Computed values

Bi1 Ga1 O3 (space group R-3, #148) / HSE06 (remark: doubtful: it relaxed to a cell whose proportions differ from the given one's by over 8%) / calculated max. energy gap near EF 4.566 eV / calculated E_LUMO − E_HOMO 4.566 eV
tausonite (strontium titanium trioxide), Gd atom occupying a Ti lattice site, 12.5% Gd doping / r2SCAN (remark: doubtful) / calculated max. energy gap near EF 2.116 eV [observed: undoped SrTiO3 (cubic perovskite, Pm-3m): band gap = 3.2 eV]
Cd2SnO4 (space group Pbam), Tl substituting for Cd, 1 in 8 / r2SCAN+rVV10 / calculated max. energy gap near EF 0.478 eV / calculated E_LUMO − E_HOMO 0.000 eV
H2 Hf1 Se1 (space group R-3m, #166), neutral H monovacancy (10-fold site), supercell size: 32 atoms / HSE06+D3(BJ) / calculated max. energy gap near EF 0.340 eV / calculated E_LUMO − E_HOMO 0.000 eV
Bi2O3 (space group Pbcn), Ge substituting for Bi, 6.25% Ge / r2SCAN+SOC / calculated max. energy gap near EF 2.147 eV / calculated E_LUMO − E_HOMO 0.000 eV [observed: Bi2O3 (phase not stated): band gap = 2.8 eV (n-type electrode)]
In3Ga2AlAs6 (space group Pm), Ge substituting for As (site 4 of 6), 1 in 24 / HSE06 / calculated max. energy gap near EF 0.412 eV / calculated E_LUMO − E_HOMO 0.000 eV
As4 Si1 Sn1 Zn2 (space group I-4, #82), Ga atom occupying a Si lattice site, 1 out of 4 / HSE06 / calculated max. energy gap near EF 1.217 eV / calculated E_LUMO − E_HOMO 0.000 eV
Bi1 F6 Fr2 Rb1 (space group Fm-3m, #225), neutral Rb-on-Fr antisite defect, supercell size: 40 atoms / r2SCAN / calculated max. energy gap near EF 5.143 eV / calculated E_LUMO − E_HOMO 5.143 eV
ordered PtS1.5Se0.5, Rh atom occupying a Pt lattice site (site 3 of 3) in a sheet, 1 out of 12 / PBEsol / calculated max. energy gap near EF 1.410 eV / calculated E_LUMO − E_HOMO 0.000 eV
Ba1 Ca2 H14 Ti2 (space group I4/mmm, #139), neutral H monovacancy (2-fold site), supercell size: 38 atoms / HSE06 / calculated max. energy gap near EF 1.516 eV / calculated E_LUMO − E_HOMO 1.516 eV / total magnetization of the cell 1 μB / largest single-site spin moment (m_max) 0.522 μB
indium gallium zinc oxide (space group R3m, #160), Sc atom occupying a Zn lattice site, 1 out of 4 / HSE06 / calculated max. energy gap near EF 2.881 eV / calculated E_LUMO − E_HOMO 0.000 eV [observed: undoped InGaZnO4 (R-3m): band gap = 3.27 eV (powder, optical gap)]
LiNbO2 (space group P63/mmc) / B3PW91 / calculated max. energy gap near EF 2.752 eV / calculated E_LUMO − E_HOMO 2.752 eV
Al3 Ga1 N6 Sc2 (space group P4mm, #99), Y atom occupying a Sc lattice site (site 1 of 2), 1 out of 8 / DD-r2SCANH / calculated max. energy gap near EF 2.116 eV / calculated E_LUMO − E_HOMO 2.116 eV
SiO2 (space group P1), Be substituting for Si (site 2 of 4), 1 in 8 / HSE06 / calculated max. energy gap near EF 4.824 eV / calculated E_LUMO − E_HOMO 1.702 eV / total magnetization of the cell 2 μB / largest single-site spin moment (m_max) 0.601 μB [observed: undoped SiO2 (phase not stated): band gap = 9.0 eV (indirect)]
Tl2Hg3Se4 (space group C2/c) / HSE06 / calculated max. energy gap near EF 2.032 eV / calculated E_LUMO − E_HOMO 2.032 eV [observed: optical gap = 1.57 eV (at an unstated temperature)]
NaAgIn2Te4 (space group I-4), neutral Na-on-Ag antisite, 32-atom cell / DSH / calculated max. energy gap near EF 1.989 eV / calculated E_LUMO − E_HOMO 1.989 eV
Hf3 S2 Se6 Ti1 (space group C2/m, #12) / B1WC / calculated max. energy gap near EF 0.858 eV / calculated E_LUMO − E_HOMO 0.858 eV
Hg1 S3 Zn2 (space group Pmm2, #25), Cd atom occupying a Hg lattice site, 12.5% Cd doping / HSE12 / calculated max. energy gap near EF 2.388 eV / calculated E_LUMO − E_HOMO 2.388 eV
Al2 Ga1 In1 P4 (space group I-42m, #121) / MS-B86bl / calculated max. energy gap near EF 1.928 eV / calculated E_LUMO − E_HOMO 1.928 eV
Rh1 Sb1 Zr1 (space group F-43m, #216) / DSH / calculated max. energy gap near EF 1.351 eV / calculated E_LUMO − E_HOMO 1.351 eV
distrontium stannate (space group P42/ncm, #138) / DSH / calculated max. energy gap near EF 5.976 eV / calculated E_LUMO − E_HOMO 5.976 eV [observed: Sr2SnO4 (Cmce): optical gap = 4.6 eV (roughly, at an unstated temperature, by optical absorption)]
Ca1 Lu2 O4 (space group Cmcm, #63), Y atom occupying a Ca lattice site, 1 out of 4 / HSE06 / calculated max. energy gap near EF 4.254 eV / calculated E_LUMO − E_HOMO 0.000 eV
ordered Mg0.75Zn0.25O (space group C2/c, #15), In atom occupying a Zn lattice site, 1 out of 4 / PBEsol / calculated max. energy gap near EF 2.626 eV / calculated E_LUMO − E_HOMO 0.000 eV
As4 Mg2 Si1 Sn1 (space group I-4, #82), Ca atom occupying a Mg lattice site (site 2 of 2), 1 out of 10 / RS-DDH / calculated max. energy gap near EF 1.667 eV / calculated E_LUMO − E_HOMO 1.667 eV